DFT results

We ran QSGW on tetragonal CsAuI3 perovskite (I4/mmm) (on the r2SCAN+rVV10 structure) and found that its computed Eg is 1.21 eV. Measurements on CsAuI3 (I4/mmm) find an optical gap of 1.31 eV (distorted perovskite, optical reflectivity). When Heusler Ni₂HfAl is calculated with LAK, the spin moment per Ni atom is 0.55 μ_B. When CsYZnSe₃ (Cmcm, #63) (on the r2SCAN+rVV10 structure) is calculated with G0W0@r²SCAN, plus r²SCAN's shift by spin-orbit coupling, the computed direct band gap is 3.73 eV. When CsYZnSe3 (Cmcm) is measured, the band gap is 2.29 eV (orthorhombic, single crystal, (001) face). When orthorhombic chromium monoboride is calculated with GGA-PBE, the cell volume per atom is 8.3 Å³/atom. Experiment gives it a volume of 8.50 Å³/atom (diffraction).